According to DFT-PBEsol, monoclinic NiPtGe₄ in P2/m (1 + 1 superlattice) has a volume of 16 Å³ per atom.

According to SevenNet-l3i5 (machine-learned potential), Ba4AgAuO4F2 in C2/m has a volume of 24 Å³ per atom.

According to DFT-PBEsol, monoclinic Ca₆S₅ in C2/m has a volume of 24 Å³ per atom.

At the r²SCAN+D3(BJ) level, triclinic SrCaAgMg in P1̄ (2 + 2 superlattice) shows a volume of 32 Å³ per atom.

At the DFT-r2SCAN level, tetragonal WMoRu₂ in P4/mmm shows a volume of 15 Å³ per atom.

At the MACE-MPA-0 (machine-learned potential) level, La2CoNi in P-3m1 (3 + 3 superlattice) shows a volume of 23 Å³ per atom.

At the DFT-PBEsol level, ReAuGa2 in Pmma shows a volume of 16 Å³ per atom.

At the DFT-r2SCAN level, tetragonal BaPdAgBiSb in P4/nmm (1 + 1 superlattice) shows a volume of 27 Å³ per atom.

According to DFT-PBEsol, VCrB2 in C2/m (2 + 2 superlattice) has a volume of 8 Å³ per atom.

According to DFT-PBEsol, InCu5 in P-3m1 has a volume of 13 Å³ per atom.

At the AM05 level, trigonal LiYCu₂P₂ in P3̄m1 shows a volume of 14 Å³ per atom.

At the DFT (LDA) level, monoclinic In₂GaAlSb₂As₂ in Cm (4 + 4 superlattice) shows a volume of 28 Å³ per atom.

At the HSE03 level, orthorhombic Ba₂Sr₂Hg₃Ga in Pmm2 (1 + 1 superlattice) shows a volume of 36 Å³ per atom.

At the DFT-PBEsol level, monoclinic Re₂AlGaSi₂ in P2₁/m (2 + 2 superlattice) shows a volume of 14 Å³ per atom.

According to DFT (LDA), tetragonal Rb₂MnBr₄ in I4/mmm (remark: not the ground state) has a volume of 31 Å³ per atom.

In experiments on SrO2 (I4/mmm), the volume is 13.76 Å³/atom (diffraction). At the BEEF-vdW level, monoclinic SrO₂ in C2/c shows a volume of 16 Å³ per atom.

At the PET-OMat-S (machine-learned potential) level, Nb3Ti2Mo2 in R-3m shows a volume of 17 Å³ per atom.

At the PET-OMAD-S (machine-learned potential) level, orthorhombic Mg₄ZnSiAl₄ in Pmma (2 + 2 superlattice) shows a volume of 18 Å³ per atom.

At the WC level, orthorhombic Li₂MnBr₂Cl₂ in Pmm2 (2 + 2 superlattice) shows a volume of 21 Å³ per atom.

At the r²SCAN+SOC level, Sc4Au2TlCd in P4/mmm (2 + 2 superlattice) shows a volume of 21 Å³ per atom.

According to SevenNet-0 (machine-learned potential), orthorhombic NbNiPt in Pmmn (2 + 2 superlattice) has a volume of 15 Å³ per atom.

At the EAM (force field) level, Ti2CuAl2 in I4mm (remark: doubtful: it relaxed to a cell whose proportions differ from the given one's by over 8%) shows a volume of 16 Å³ per atom.

At the HSEsol level, orthorhombic Ag₄InGa in Amm2 (1 + 1 superlattice) shows a volume of 17 Å³ per atom.

At the PET-OMat-S (machine-learned potential) level, NbWC2 in Pmm2 (1 + 1 superlattice) shows a volume of 11 Å³ per atom.

At the DFT-HSE06 level, AgCuIn2 in P-6m2 shows a volume of 20 Å³ per atom.

At the DFT-PBEsol level, Mn2C in I4/mcm shows a volume of 8 Å³ per atom.

At the r²SCAN+D3(BJ) level, rhombohedral TaSeS in R3m (2 + 2 superlattice) shows a volume of 21 Å³ per atom.

At the EAM (force field) level, cubic PdAu in Pm3̄m (1 + 1 superlattice) shows a volume of 16 Å³ per atom.

At the DFT-HSE06 level, ZrTiNb4Cd2 in Pmmm (2 + 2 superlattice) shows a volume of 19 Å³ per atom.

According to DFT-HSE06, tetragonal Sc₄Hf₂TlIn in P4/mmm (3 + 3 superlattice) has a volume of 23 Å³ per atom.

At the SevenNet-0 (machine-learned potential) level, tetragonal TaMo₄ in I4/m shows a volume of 16 Å³ per atom.

According to DFT-HSE06, rhombohedral Cd₂ScN in R3̄m has a volume of 19 Å³ per atom.